Simulation summary

According to DFT (PBEsol), Co2P (dicobalt phosphide) in Fm-3m, cubic has a density of states within about 0.2 eV of the Fermi energy of 0.508 states/eV per atom, an average vF of 5.024 10⁵ m/s, a Hill-averaged shear modulus GH of 123.4 GPa, an aggregate Young's modulus Y (VRH) of 318.1 GPa, an elastic constant C11 of 475.6 GPa and an elastic constant C12 of 138.4 GPa. In the lab, unstrained AlAs (zincblende, F-43m) shows an electron mass of 0.35 m_e (300 K). At the DFT (PBEsol) level, cubic aluminium arsenide (-1% strain applied along the [111] axis) shows an electron effective mass of 0.32 m0. Measurements on LiTaO3 (R3c) find a band gap of 4.7 eV. At the HSE06@PBE level, ferroelectric LiTaO3 in R3c shows a computed energy gap of 5.65 eV. When BP (zinc blende, F-43m) at ambient pressure is measured, the band gap is 2.0 eV. At the PBE0 level, c-boron monophosphide (P = 10 GPa) shows a computed energy gap of 2.61 eV. At the DFT (r2SCAN) level, NiAg2Al in F-43m, cubic (at the lattice parameters of NiCu2Al) shows a density of states within about 0.2 eV of the Fermi energy of 0.313 states/eV per atom, an average vF of 10.52 10⁵ m/s, a Hill-averaged shear modulus GH of 44.39 GPa, an aggregate Young's modulus Y (VRH) of 128.2 GPa, an elastic constant C11 of 387.0 GPa and an elastic constant C12 of 382.2 GPa. According to MACE-MPA-0 (machine-learned potential), VAlN2 in P-4m2 has an E_form of -0.96 eV atom⁻¹. According to HSE06@PBE, B2PSb in R3m, rhombohedral (biaxial ε∥ = +2%, (0001) plane) has a computed energy gap of 1.09 eV. When Cu2O (Pn-3m) is measured, the band gap is 2.0 eV (0 K). At the HSE03 level, Cu2O in Pn-3m shows a computed lowest direct band-gap energy E_dir of 1.829 eV. As measured, MgAgSb (I-4c2) has a volume of 22.27 Å³/atom (diffraction). According to DFT (LDA), MgAgSb in F-43m has a volume per atom of 22.0 Å^3/atom. At the DFT (r2SCAN) level, NaN3 (sodium azide) in R-3m, rhombohedral (+3% strain along the [0001] axis, no transverse cell relaxation) shows an electron effective mass of 1.50 m0. Experiment gives GaP (zincblende, F-43m) at ambient pressure a = 5.451 Å (300 K) and a density of 4.13 g/cm³ (300 K). According to DFT (PBEsol), zinc-blende gallium monophosphide (P = 1 GPa) has a unit cell dimension a of 5.418 Å, a density of 4.204 g/cm^3, an average nearest-neighbour interatomic distance of 2.346 Å, a minimum first-shell distance around Ga of 2.346 Å, a longest Ga–neighbour distance in the first coordination sphere of 2.346 Å and a (V − V0)/V0 of -1.133 %. At the PET-OMAD-S (machine-learned potential) level, ZrPdSi in F-43m, cubic shows an E_form of -0.81 eV atom⁻¹.